Simulation summary

BaAl2ZrO6 (R32)
functional: r2SCAN+D3(BJ)-ATM
E_f: -3.2 eV atom⁻¹

Sn2LaTaO6 (C2/m)
functional: SevenNet-l3i5+D3(BJ) (machine-learned potential)
atomic volume: 16 Å³ per atom

TiTaRu2 (P2/m)
functional: DFT-LDA
theoretical E_gap: 0.0 eV

In2GaAlAs4 (Pmm2), +3.6% shear strain between [100] and [001]
functional: DFT (PBE)
remark: doubtful: the gap is so narrow that the bands may be crossed or inverted
theoretical E_gap: 0.1 eV

zincblende AlP, +1.2% biaxial strain in the (110) plane
functional: PBEsol0
theoretical lowest direct bandgap: 4.311 eV
experiment: unstrained AlP (F-43m): smallest direct gap 3.62 eV (experimental value from Madelung's handbook)

WMo2S4TeSe, sheet
functional: DFT (PBE)
remark: doubtful
ionisation energy: 5.2 eV

trigonal Hf3ReS4Se4 (P3m1), at 4 GPa
functional: PBE+D3(BJ)
atomic volume: 20 Å³ per atom

Mg2AlVO6 (Cc)
functional: r2SCAN+rVV10
remark: doubtful: it includes the strain energy of another functional's geometry
E_f: -3.0 eV atom⁻¹

tetragonal Pb5STe4 (I4/mmm), at 4.5 GPa
functional: DFT (PBEsol)
a-axis lattice constant: 4.374 Å
c-axis lattice parameter: 30.83 Å
crystallographic density D_x: 8.887 g/cm^3
average distance from each atom to its closest neighbor: 3.026 Å
shortest Pb–neighbor distance in the first coordination shell: 2.853 Å
maximum first-shell Pb–neighbour separation r_max: 3.187 Å

tetragonal In4AlP5 (I-4)
functional: PW91
atomic volume: 26 Å³ per atom

rhombohedral GaAlAsSb (R3m), on the lattice of GaAlPSb
functional: PBE+D4
remark: without LO-TO splitting
maximum zone-center phonon frequency (no LO-TO splitting): 355 1/cm

α-Ti (P6_3/mmc)
functional: r2SCAN meta-GGA
remark: doubtful: it includes the strain energy of another functional's geometry
E − E_bcc: -144.6 meV atom⁻¹

orthorhombic MnFePtNi (Pmmm), +1% biaxial strain in the (001) plane
functional: DFT (PBE)
theoretical E_gap: 0.0 eV

cotunnite-type BaF2
functional: PET-OMat-S (machine-learned potential)
atomic volume: 19 Å³ per atom
experiment: BaF2 (Fm-3m): volume 19.86 Å³/atom (diffraction)

rhombohedral SnSi4C5 (R3m)
functional: DFT (PBE)
a-axis lattice constant: 3.192 Å
c-axis lattice parameter: 39.44 Å
crystallographic density D_x: 4.166 g/cm^3
average distance from each atom to its closest neighbor: 1.911 Å

monoclinic GeSi2O6 (C2), -0.5% biaxial strain in the (001) plane
functional: HSE06 hybrid DFT
theoretical E_gap: 6.8 eV

orthorhombic CdZnGeO4 (Imma)
functional: mBJ
remark: doubtful
directionally averaged hole effective mass (harmonic mean): 3.323 m0

CuBr, two-dimensional crystal
functional: rSCAN
EA: 3.5 eV

tetragonal CuSnO2 (P4/nmm)
functional: PBE+D3(BJ)
lowest ω_opt(Γ) (< 0 if imaginary): 26.99 1/cm

monoclinic In8Se7S (Cm)
functional: PBE+D3(BJ)
average distance from the In site to its 4 nearest neighbors: 2.682 Å

orthorhombic Zn2CdO3 (Cmc2_1), +3% biaxial strain in the (001) plane
functional: DFT (PBE)
lowest ω_opt(Γ) (< 0 if imaginary): 78.92 1/cm

cubic Nb3Co3B (Fd-3m)
functional: DFT (PBE)
E_f: -0.2 eV atom⁻¹

rhombohedral MoCoSi4 (R-3m)
functional: DFT (PBEsol)
E_f: -0.3 eV atom⁻¹

Be2C (Fm-3m), +2.4% biaxial strain in the (110) plane, other dimensions held
functional: GW (G0W0 from LDA)
theoretical lowest direct bandgap: 4.944 eV